Simulation summary

## Ga2Sc3N5 (space group Immm)
DFT-PBEsol results
remark: doubtful
mean electronic relative permittivity: 9.512

## SrBi2SnO6 (space group R32)
DFT-PBE results
density: 6.917 g/cm³
mean distance to the nearest neighbour: 2.148 Å
lattice constant a: 6.151 Å
lattice constant c: 15.83 Å
mean distance from the Bi site to its 6 nearest neighbours: 2.393 Å

## BaSrTi2O6 (BST50) (space group Amm2)
WC results
electron effective mass: 0.57 electron masses

## InCuPt2 (space group P4/mmm), uniaxial strain ∥ [100]: -1%
PW91 results
remark: doubtful
mean Fermi velocity: 5.748 10⁵ m/s

## PbYPS (space group P4/mmm), -3% isotropic strain within the (001) plane
DFT-PBE results
energy relative to the unstrained cell: 29.71 meV/atom
mean in-plane stress, positive in tension: -6.867 GPa

## SnSi2Ge3 (space group P3m1), -0.5% isotropic strain within the (0001) plane
DFT-r2SCAN results
strain normal to the (0001) plane: 0.187 %

## LiV2O4 (space group P21/m), -4.5% uniaxial strain along [001]
DFT-PBE results
lattice constant a: 5.066 Å
lattice constant b: 5.816 Å
lattice constant c: 5.057 Å
density: 3.854 g/cm³
mean distance to the nearest neighbour: 1.909 Å
shortest distance from O to its first shell of neighbours: 1.831 Å

## rocksalt scandium nitride
DFT (LDA) results
Poisson's ratio (Hill average): 0.192
longitudinal speed of sound in a polycrystal: 10.16 km/s
transverse speed of sound in a polycrystal: 6.268 km/s
elastic Debye temperature: 931.1 K
experimental value: Debye temperature 721 K

## AuScCl4 (space group C2/m), at 6 GPa
PBE+D3(BJ) results
remark: without LO-TO splitting
highest zone-center phonon: 334 cm⁻¹

## GeBi2Te4 (space group I-4m2)
DFT-PBEsol results
lattice constant a: 6.126 Å
lattice constant c: 12.03 Å
density: 7.365 g/cm³
mean distance to the nearest neighbour: 2.997 Å
experimental value: GeBi2Te4 (hexagonal, R-3m): density 7.54 g/cm³ (experimental density)

## Cd2ZnS3 (space group Imm2), at 1.5 GPa
r2SCAN+D4 results
volume: 22.5 Å³ per atom

## ZnHgPI (space group Pmm2), -1% isotropic strain within the (001) plane
mBJ results
electron effective mass: 0.24 electron masses

## A15 Ti3Ir (space group Pm-3n)
PET-MAD-S 1.6 (machine-learned potential) results
volume: 15.7 Å³ per atom
experimental value: volume 15.64 Å³/atom (diffraction)

## hexagonal gallium phosphide
DFT-PBEsol results
theoretical band gap: 1.29 eV
experimental value: GaP (wurtzite, P63mc): band gap 2.13 eV (nanostructure, 4 K)

## Ni2FeMn (space group Pmmm)
PET-OMat-S (machine-learned potential) results
remark: not the ground state; doubtful: it relaxed to a cell whose proportions differ from the given one's by over 8%
bulk modulus: 130 GPa

## Zr2SiPb (space group Pmn2_1)
PET-MAD-S 1.6 (machine-learned potential) results
volume: 21.3 Å³ per atom

## B2 MgLu
DFT-PBE results
elastic constant C44: 48.29 GPa
Drude plasma energy (mean over directions): 4.738 eV
resistivity times mean free path, ρλ (mean over directions): 10.13 10⁻¹⁶ Ω m²
Poisson's ratio (Hill average): 0.261

## WMoTe4 (space group P-6m2)
rev-vdW-DF2 results
electron effective mass: 0.46 electron masses

## PtFe2Ru (space group P4/mmm), -0.5% isotropic strain within the (001) plane
DFT-PBEsol results
lattice constant a: 3.809 Å
lattice constant c: 3.525 Å
density: 13.24 g/cm³
mean distance to the nearest neighbour: 2.595 Å
shortest distance from Fe to its first shell of neighbours: 2.595 Å
longest distance from Fe to its first shell of neighbours: 2.694 Å

## Zr2Al (space group I4/mcm)
DFT-PBE results
density of states within about 0.2 eV of the Fermi level: 1.089 states/eV per atom

## ZrHf4O10 (space group C2/m)
DFT-PBEsol results
remark: doubtful
hole mass (harmonic mean over directions): 0.704 m_e

## Sb2Se3 (antimony selenide), atomically thin sheet
DFT-PBEsol results
mean distance to the nearest neighbour: 2.819 Å
height between the outermost atoms: 6.844 Å
lattice constant a: 3.997 Å
mean distance from the Se site to its first shell of neighbours: 2.876 Å

## SiSn (space group Pmma), -2.4% isotropic strain within the (001) plane
optB86b-vdW results
remark: without LO-TO splitting
highest zone-center phonon: 424 cm⁻¹

## Zr2SrPbO6 (space group Amm2)
MACE-MPA-0 (machine-learned potential) results
lowest optical phonon at the zone centre (negative if imaginary): -48.64 cm⁻¹